| formula | symmetry | system | theory | remark | result | experiment |
|---|---|---|---|---|---|---|
| SiSiSi* → Si2* + Si* on Ru(10-15) | - | - | RPBE//rev-vdW-DF2 | an adsorbate's atoms are at most weakly bonded to each other; the barrier may be too low, as DFT didn't follow the whole path | activation barrier from the adsorbed reactant 1.02 eV | - |
| free-standing (-111) slab of monoclinic (P21/c) ZrO2 with 6 cation layers | - | bare, doped with 2 Y for Zr and 1 O vacancy per 44 Å² cell, dopants in the outermost cation layer | LDA on r2SCAN+rVV10 geometries | not checked against measurements | solution energy (taking up bixbyite Y2O3 and giving off monoclinic ZrO2) -0.357 eV per Y; change on doping in the vacuum-level step (face near the dopants minus far face) -1.01 eV | - |
| CH3NCH2 adsorbed on Co/Si-terminated CoSi(100) | - | - | r2SCAN+rVV10//rev-vdW-DF2 | the same calculation in rev-vdW-DF2 missed its lab check; the slab's lower magnetic state isn't used | adsorption energy (negative if bound) -2.12 eV; formation energy (against CH4(g), NH3(g) and H2(g)) 1.37 eV | - |
| gas-phase dissociative electron attachment e⁻ + GaHMeCl → GaMeCl⁻ + H | - | - | CCSD(T)//ωB97X-D3(BJ) | not checked against measurements | thermochemical threshold energy at 0 K 1.43 eV | - |
| F_O in amorphous In-Ga-Zn-O (In:Ga:Zn = 1:4:1) | - | at an O site originally bonded to Ga at 1.82 Å, Ga at 1.83 Å, Zn at 2.02 Å, Fermi level at the conduction band minimum, against ½F2 and ½O2 | HISS | a learned potential made the glass; not checked against measurements; one site in one model | formation energy (charge +1) 0.56 eV | - |
| gaseous ZnH(tBu) | - | - | PBE0-D3(BJ) | - | Zn-H distance (centre to ligand) 1.532 Å; Zn-C distance (centre to ligand) 1.963 Å; intrinsic atomic orbital charge on the central Zn 1.06 e; Bader charge on the central Zn 0.76 e | - |
| the gas-phase dissociative electron attachment e⁻ + ZrCp(OH)2 → Zr(OH)2⁻ + Cp | - | - | PBE0-D3(BJ)//ωB97X-D3(BJ) | not checked against measurements | thermochemical threshold energy at 0 K 4.07 eV | - |
| Si0.5Ge0.5(100) 2×1 with a single H bonded to each dimer atom | - | etch step (*Si)2(*SiH)GeH + HF(g) → (*Si)(*SiH)GeHF + *SiH (HF breaking the Ge-Si back bond), at a site where one Ge atom starts bonded to H at 1.54, Si at 2.40, Si at 2.41, Si at 2.44 Å, 1.22 nm² cell | HSE06-D3(BJ)//r2SCAN+rVV10 | not checked against measurements; one random arrangement of the alloy | adsorption energy before reaction (negative if bound) -0.19 eV; reaction energy (from the separated reactants to the product) 0.44 eV | - |
| wurtzite ZnO | P6_3mc, #186 | complex of interstitial H and interstitial H, charge 0, C3v symmetry | r2SCAN | - | bond length H-H (at the defect) 0.740 Å; net spin moment 0 μB | - |
| In-Ga-O in the amorphous phase (In:Ga at. ratio 1:1) | - | Ga atom (bonded to 5 O; 3.45 Å from the defect) at interstitial H (charge -1; as H on metal; nearest metals Ga at 1.7 Å, In at 2.0 Å, Ga at 2.7 Å, In at 3.3 Å and In at 3.3 Å) | r2SCAN | such values missed their lab check; a learned potential made the glass; usually not the lowest form at this charge | quadrupole coupling C_Q of ⁷¹Ga -18.2 MHz; field-gradient asymmetry η 0.58 | - |
| gas-phase reaction SbMe3 + NH3 → SbMe2(NH2) + CH4 | - | - | ωB97M-V//PBE0-D3(BJ) | not checked against measurements; the barrier from the reactants' complex may be much higher | activation enthalpy at 298 K (one step, from separated reactants) 193.9 kJ/mol; Gibbs energy of activation at 298 K and 1 bar (one step, from separated reactants) 235 kJ/mol; Gibbs energy of activation at 500 K and 1 bar (one step, from separated reactants) 262 kJ/mol; Gibbs energy of activation at 700 K and 1 bar (one step, from separated reactants) 290 kJ/mol | - |
| Nb | Im-3m, #229 | interstitial Ru | optB86b-vdW on r2SCAN geometries | not checked against measurements | solution energy (against bulk Ru) 2.65 eV | - |
| substitutional N at the S site in a freestanding 2H-MoS2 monolayer under a tensile biaxial strain of 4% | - | - | rev-vdW-DF2 | - | most stable charge with Fermi level in mid gap 0.00 e | - |
| single Fe atom on unsupported 1H-phase TaS2 monolayer with one substitutional O at an upper-face S site | - | at the transition state for passing through | rev-vdW-DF2 | the path crosses beside the opening | height above the sheet's mid-plane -0.58 Å; Bader charge of Fe 0.33 e; Hirshfeld moment of Fe 1.03 μB; net spin moment 1.29 μB; shortest Fe-S distance 2.20 Å; shortest Fe-Ta distance 2.35 Å | - |
| gas-phase silylation Ta((CH3)3CN)(N(CH3)2)3 + Si2H6 → Ta((CH3)3CN)(N(CH3)2)2(SiH3) + SiH3N(CH3)2 | - | - | ωB97M-V//ωB97X-D3(BJ) | not checked against measurements | reaction enthalpy at 298 K 27.4 kJ/mol; Gibbs energy of reaction at 100 °C and 1 bar 11.7 kJ/mol; Gibbs energy of reaction at 200 °C and 1 bar 7.8 kJ/mol; Gibbs energy of reaction at 300 °C and 1 bar 4.1 kJ/mol; Gibbs energy of reaction at 400 °C and 1 bar 0.4 kJ/mol | - |
| single Rh atom on pristine α-Al2O3(0001) | - | unreacted with the surface | PBEsol | the same calculation in r2SCAN+rVV10 missed its lab check | binding energy against the free atom (positive if bound) 2.47 eV | - |
| α-cristobalite SiO2(101) surface with 4.9 NH2 groups per nm² | - | reaction N-H* + SiMe3(NMe2) → N-SiMe3* + HNMe2 (SiMe3(NMe2) = (dimethylamino)trimethylsilane), 1.63 nm² cell | r2SCAN+rVV10 | the slab has a lower form; the surface is metastable, as it has a lower form | H-N distance at the transition state (a bond that the reaction forms) 1.10 Å; Si-N distance at the transition state (a bond that the reaction forms) 2.43 Å; N-H distance at the transition state (a bond that the reaction breaks) 1.58 Å; Si-N distance at the transition state (a bond that the reaction breaks) 1.89 Å; lower bound on the transition state's imaginary frequency 177 cm-1; zero-point correction to the transition-state energy (relative to the separated reactants) 0.05 eV | - |
| substitutional Sn on the N site (Sn_N) in freestanding monolayer h-BN | - | - | rev-vdW-DF2 | depends on the cell's size; not checked against measurements | formation energy when neutral (from α-Sn and N2 gas) 8.20 eV | - |
| In-Zn-O in the amorphous phase (In:Zn at. ratio 5:1) | - | In atom (bonded to 6 O at 2.08 to 2.31 Å), defect-free, quenched sample 2 | HSE06 on r2SCAN geometries | such values missed their lab check, which had only other elements; a learned potential made the glass | quadrupole coupling C_Q of ¹¹⁵In -302 MHz | - |
| amorphous TiO2 | - | reaction Ti-O + NH3 → Ti-NH2 + H-O of one molecule with one Ti-O bond, at one 2.02 Å bond picked as typical, with the attacked Ti bonded to 6 O, and the leaving O to 3 Ti at angles of 109° and 129° to the bond | r2SCAN+rVV10 | a learned potential made the glass; other bonds change too | zero-point correction to the energy of the molecule beside the bond before it reacts (relative to the free gas and the empty glass) 0.19 eV | - |
| Zn(OAc) → Zn + OAc (gas phase) | - | - | r2SCAN-D4//ωB97X-D3(BJ) | not checked against measurements | bond dissociation energy at 0 K 1.97 eV | - |
| WCl5 adsorbed on the clean NiSi(010) surface, indexed in the Pnma setting with b shortest | - | coverage 0.89 per nm², reacted: split into WCl4 (on Ni and Si) and Cl (on Si), 1 W-Cl bond opened | r2SCAN+rVV10 | not checked against measurements; the thin slab distorts; the surface is metastable, as it has a lower form; other products may be lower | reactive adsorption energy from the gas (negative if exothermic) -3.94 eV | - |
| gamma AlTi | - | - | r2SCAN+rVV10//rev-vdW-DF2 in VASP | - | formation energy -0.46 eV per atom | formation enthalpy -72.7 kJ/mol |
| AlF3 on Al/Ni-terminated NiAl(110) | - | - | optB88-vdW//rev-vdW-DF2 | the same calculation in rev-vdW-DF2 missed its lab check on binding energies | harmonic free energy of adsorption at 10 Pa (200 °C) -0.68 eV; harmonic free energy of adsorption at 10 Pa (300 °C) -0.42 eV; harmonic free energy of adsorption at 10 Pa (400 °C) -0.17 eV | - |
| gas-phase reaction Ni(tmeda)Cl2 → Ni(CH3N(CH2)CH2CH2N(CH3)CH3)Cl + HCl | - | tmeda: tetramethylethylenediamine | PBE0-D3(BJ) | not checked against measurements; a ground state's spin is unsure | reaction enthalpy at 298 K 238.4 kJ/mol; reaction entropy at 298 K and 1 bar 152 J/(mol K) | - |
| amorphous In2O3 | - | O atom (neighbours In at 2.07 Å (which has 4 O), In at 2.11 Å (5 O), In at 2.16 Å (6 O); 2.58 Å from the defect) at an O vacancy (charge 0; the missing O was bonded to 3 In; nearest metals In at 1.7 Å, In at 2.1 Å, In at 2.3 Å, In at 3.3 Å and In at 4.0 Å), 1 eV broadening, energy scale calibrated to ZnO's measured peak | LAK with a full core hole on r2SCAN geometries | not checked against measurements; a learned potential made the glass; the structure isn't a minimum in HSE06; it may ionize in a larger cell | peak cross-section of the O K-edge absorption (1st of 2 peaks) 0.85 Mb; peak cross-section of the O K-edge absorption (2nd of 2 peaks) 0.83 Mb | - |
| monoclinic Ga2O3 | - | Fe dopant on a Ga site, on the Ga site with 6 O neighbours at a mean 2.00 Å, net spin 4 μB at charge +1 and 5 μB at charge 0 | DD-r2SCAN | the spin is unsure | mass-weighted displacement ΔQ between the charge states (+1/0) 2.07 amu^½ Å; largest displacement of an atom between the charge states (+1/0) 0.15 Å | - |
| gaseous Ga(acac)⁻ | - | doublet, anion of: (acetylacetonato)gallium | ωB97X-D3(BJ) | - | zero-point energy 2.983 eV | - |
| neutral Ca atom interacting with a neutral Sc atom in vacuum | - | lowest electronic state found, relative to the separate atoms | scalar-relativistic CCSD(T) | not checked against measurements; less sure, as one determinant describes the pair poorly | interaction energy (0.6 Å apart) 541.1 eV; interaction energy (2 Å apart) 3.621 eV; interaction energy (2.2 Å apart) 2.494 eV | - |
| amorphous InGaZnO4 (a-InGaZnO4) | - | Zn atom (bonded to 4 O; 2.89 Å from the defect) at an O vacancy holding one H (charge -1; as H on metal; the missing O was bonded to 1 Ga and 2 Zn; nearest metals Zn at 1.9 Å, Ga at 2.0 Å, Zn at 2.1 Å, Ga at 2.6 Å and Zn at 2.9 Å) | LAK on r2SCAN geometries | such values missed their lab check; a learned potential made the glass; metals trap two of the electrons, and in HSE06 such forms are almost never as stable as charge +1; includes a lasting rearrangement of the glass | quadrupole coupling C_Q of ⁶⁷Zn -12.6 MHz | - |
| F-doped amorphous Ga-Zn-O (one F_O, Ga:Zn = 1:2) | - | charge +1, as a fluoride ion, with F bonded to Ga at 1.92 Å, Zn at 2.15 Å, Zn at 2.34 Å | r2SCAN | a learned potential made the glass | highest harmonic wavenumber of the defect's atoms, with the host held 404 cm-1; Bader charge of that F -0.80 e | - |
| near-interface N dangling bond back-bonded to three Ga for SiO2 on polar Al0.25Ga0.75N faces | - | 0.9 Å into the Al0.25Ga0.75N from interface 2, the N face, (000-1), of Al0.25Ga0.75N against SiO2, total charge +1, reaction: N-H + H on an anion → bare N + H2 | HISS + transition-state theory with a kT/h prefactor | one path at one site in one model; a lower spin state wasn't relaxed; not checked against measurements | log10 of the zero-point-corrected forward rate per second (at 125 °C) -65.7; log10 of the zero-point-corrected forward rate per second (at 400 °C) -33.3 | - |